With DFT (PBE), we obtain for MnNiP in #189 (-1.6% biaxial strain in the (0001) plane) a unit-cell parameter a of 5.765 Å, a length of lattice vector c of 3.514 Å, a ρ_calc of 7.122 g/cc, a ⟨d_NN⟩ of 2.234 Å, a shortest Mn–neighbor distance in the first coordination shell of 2.307 Å and a longest center-to-vertex distance in the Mn coordination polyhedron of 2.680 Å.
Calculations on Sn3ZnO4 in #25 (Pmm2 order with 45% unlike pairs) with PBE+D3(BJ) yield a unit-cell parameter a of 3.810 Å, a lattice parameter b of 7.774 Å, a length of lattice vector c of 4.702 Å, a ρ_calc of 5.788 g/cc and a ⟨d_NN⟩ of 2.121 Å.
In the lab, TiSi2 (Fddd) shows a = 4.8, b = 8.268, c = 8.552 Å (diffraction, on the paper's own axes). In the lab, unstrained TiSi2 (orthorhombic, Fddd) shows a density of 4.13 g/cm³ (X-ray density). Calculations on C54-TiSi2 (+2% biaxial strain in the (001) plane) with DFT-LDA yield a unit-cell parameter a of 4.828 Å, a lattice parameter b of 8.300 Å, a length of lattice vector c of 8.403 Å, a ρ_calc of 4.105 g/cc, a ⟨d_NN⟩ of 2.517 Å and a shortest Ti–neighbor distance in the first coordination shell of 2.522 Å.
With DFT (PBEsol), we obtain for ordered Cd0.5Zn0.5O in #156 (+1% uniaxial strain along [0001]) a unit-cell parameter a of 3.359 Å, a length of lattice vector c of 5.687 Å, a ρ_calc of 6.269 g/cc, a ⟨d_NN⟩ of 2.018 Å, a shortest Zn–neighbor distance in the first coordination shell of 1.940 Å and a longest center-to-vertex distance in the Zn coordination polyhedron of 2.029 Å.
Calculations on Ta3Mo5 in #47 with r2SCAN meta-GGA yield a unit-cell parameter a of 3.208 Å, a lattice parameter b of 4.497 Å, a length of lattice vector c of 9.130 Å, a ρ_calc of 12.89 g/cc and a ⟨d_NN⟩ of 2.753 Å.
Calculations on ordered Hf0.8Zr0.2S0.4Se1.6 in #164 with PBE+D3(BJ) yield a unit-cell parameter a of 3.697 Å, a length of lattice vector c of 30.04 Å, a ρ_calc of 7.013 g/cc, a ⟨d_NN⟩ of 2.635 Å, a shortest S–neighbor distance in the first coordination shell of 2.543 Å and a longest center-to-vertex distance in the S coordination polyhedron of 2.543 Å.
Calculations on ordered In0.25Al0.75N in #156 (at 6 GPa) with DFT (PBEsol) yield a unit-cell parameter a of 3.172 Å, a length of lattice vector c of 10.36 Å, a ρ_calc of 4.632 g/cc, a ⟨d_NN⟩ of 1.896 Å, a shortest N–neighbor distance in the first coordination shell of 1.855 Å and a longest center-to-vertex distance in the N coordination polyhedron of 2.158 Å.
Calculations on YGePI2 in #187 (at 6 GPa) with r2SCAN+rVV10 yield a unit-cell parameter a of 4.255 Å, a length of lattice vector c of 10.41 Å, a ρ_calc of 4.543 g/cc, a ⟨d_NN⟩ of 2.830 Å and an average distance from the Ge site to its 6 nearest neighbors of 3.078 Å.
With DFT (PBEsol), we obtain for AgCu3O2 in #64 (+1% uniaxial strain along [100]) a unit-cell parameter a of 5.788 Å, a ρ_calc of 6.600 g/cc, a ⟨d_NN⟩ of 1.873 Å, a shortest Cu–neighbor distance in the first coordination shell of 1.817 Å, a longest center-to-vertex distance in the Cu coordination polyhedron of 1.818 Å and an average lateral strain of -0.426 %.
Calculations on ordered KTa0.5Nb0.5O3 in #6 with DFT (PBEsol) yield a unit-cell parameter a of 4.004 Å, a lattice parameter b of 3.979 Å, a length of lattice vector c of 7.986 Å, a ρ_calc of 5.848 g/cc, a ⟨d_NN⟩ of 2.108 Å and a β (conventional cell) of 90.05 deg.
With DFT (PBE), we obtain for YSc4N5 in #12 (-1.5% biaxial strain in the (010) plane) a unit-cell parameter a of 10.63 Å, a lattice parameter b of 3.277 Å, a length of lattice vector c of 7.861 Å, a ρ_calc of 4.720 g/cc, a ⟨d_NN⟩ of 2.221 Å and a shortest Y–neighbor distance in the first coordination shell of 2.331 Å.
Calculations on MnFe5 in #164 with DFT (PBEsol) yield a unit-cell parameter a of 3.933 Å, a length of lattice vector c of 4.817 Å, a ρ_calc of 8.598 g/cc, a ⟨d_NN⟩ of 2.402 Å, a shortest Mn–neighbor distance in the first coordination shell of 2.408 Å and a longest center-to-vertex distance in the Mn coordination polyhedron of 2.408 Å.
Experimentally, unstrained TiFe2 (hP12, P63/mmc) has a = 4.76 Å. Calculations on hexagonal Laves phase TiFe2 (+1% uniaxial strain along [11-20]) with DFT (PBEsol) yield a unit-cell parameter a of 4.634 Å, a length of lattice vector c of 7.607 Å, a ρ_calc of 7.443 g/cc, a ⟨d_NN⟩ of 2.422 Å, a shortest Fe–neighbor distance in the first coordination shell of 2.257 Å and a longest center-to-vertex distance in the Fe coordination polyhedron of 2.400 Å.
Experiment gives TiO2 (α) a density of 4.14 g/cm³. With DFT (PBE), we obtain for TiO2 in #152 a unit-cell parameter a of 5.751 Å, a length of lattice vector c of 6.320 Å, a ρ_calc of 2.198 g/cc, a ⟨d_NN⟩ of 1.820 Å, a shortest O–neighbor distance in the first coordination shell of 1.820 Å and a longest center-to-vertex distance in the O coordination polyhedron of 1.821 Å.
Calculations on ordered W0.5Mo0.5SSe in #156 (+1% biaxial strain in the (0001) plane) with PBE+D3(BJ) yield a unit-cell parameter a of 3.243 Å, a length of lattice vector c of 12.35 Å, a ρ_calc of 7.410 g/cc, a ⟨d_NN⟩ of 2.454 Å, a shortest S–neighbor distance in the first coordination shell of 2.411 Å and a longest center-to-vertex distance in the S coordination polyhedron of 2.418 Å.
With DFT (PBEsol), we obtain for ZrTa2TiSi4 in Pmmm a unit-cell parameter a of 3.623 Å, a lattice parameter b of 4.573 Å, a length of lattice vector c of 7.532 Å, a ρ_calc of 8.161 g/cc, a ⟨d_NN⟩ of 2.591 Å and a shortest Ta–neighbor distance in the first coordination shell of 2.593 Å.